Simulation summary

Compound & Symmetry & System & observed & Theory & Remark & Mean atomic volume [Å³ per atom] \\
\hline
F1 O6 S1 Tc1 & P21/c, monoclinic & - & - & r2SCAN+rVV10 & - & 13.1 \\
NixMg1−xTa2O6 (x = 0.25) & P42/mnm, tetragonal & statistically disordered mixed crystal & - & r2SCAN+U & - & 11.4 \\
Ni3Ti-type TiPd3 & - & - & TiPd3 (Pm-3m): volume = 13.94 Å³/atom (diffraction) & r²SCAN & - & 14.8 \\
SnO1.262S0.738 & P42/mnm & random alloy & - & r²SCAN & The cell didn't keep the structure that is given, since its atoms moved up to 1.6 Å from their sites, so its values are those of a distorted form & 16.6 \\